Compound & Space group & measured & Theory & Volume per atom [Å³ per atom] \\
\hline
wurtz-kesterite SnZnLi$_2$Se$_4$ & - & volume 24.45 Å³/atom (296 K, diffraction) & RPBE & 27 \\
Ta3N5 & Cmcm & volume 12.73 Å³/atom (diffraction) & PBE+D3 & 13 \\